When AgCo5Al6 (Cmmm) is calculated with PBEsol+SOC, the magnetic moment is 0.17 μB/atom.
When CaMgMnGa$_2$ (P4/mmm) is calculated with PBEsol, the magnetic moment is 0.12 μB/atom.
We ran HSE12 on Fe$_4$Pt$_4$Ni (I4/mmm) (at a pressure of 4 GPa) and found that its magnetic moment is 1.77 μB/atom.
When W$_2$Co$_2$Ni$_3$ (Cmmm) (parallel (FM) spin order) is calculated with r2SCAN, the magnetic moment is 0.78 μB/atom.
When RuAg$_3$Co$_2$ (P3m1) is calculated with LDA, the magnetic moment is 0.56 μB/atom.
We ran WC on ZrRhPdCo (Pmmm) and found that its magnetic moment is 0.38 μB/atom.
We ran revTPSS on Na$_2$BaMnP$_2$O$_8$ (P-3m1) and found that its magnetic moment is 0.36 μB/atom.
We ran vdW-DF2 on LiFeBr$_2$I$_2$ (C2) (+1.5% biaxial (001) strain at constant perpendicular cell length) and found that its magnetic moment is 0.00 μB/atom.
When CoCuAs (P4/nmm) is calculated with PBEsol, the magnetic moment is 0.04 μB/atom.
We ran HISS on TiRu$_6$Ge$_6$ (P6/mmm) (same cell size and shape as TiCo$_6$Ge$_6$) and found that its magnetic moment is 0.33 μB/atom.
We ran LDA on C$_{14}$H$_{24}$N$_2$NiO$_{15}$P$_4$ (C2/c) (at a pressure of 4 GPa) and found that its magnetic moment is 0.03 μB/atom.
We ran r2SCAN+D3(BJ) on Ta2ReS4Se2 (P3m1, No. 156) (remark: doubtful: a missing or small moment may come from starting with too little spin, or none) and found that its magnetic moment is 0.07 μB/atom.
When VSnO$_4$ (Pmc2$_1$) is calculated with PBEsol, the magnetic moment is 0.17 μB/atom.
Experimentally, unstrained NiTiO3 (R-3) has a saturation moment per atom of 0.446 μB (in a saturating field, 1.5 K, pulsed-field magnetisation). When ilmenite nickel(II) titanate (R-3) (+2% uniaxial deformation along [0001], cell otherwise fixed) is calculated with HSE06, the magnetic moment is 0.40 μB/atom.
We ran WC on Co$_3$Ga (Pm-3m) ((001)-plane biaxial strain: +1%) and found that its magnetic moment is 0.98 μB/atom.
We ran HSE06 on RuFe$_3$Al$_4$ (P4/mmm) (remark: doubtful: it relaxed to a cell whose proportions differ from the given one's by over 8%) and found that its magnetic moment is 1.02 μB/atom.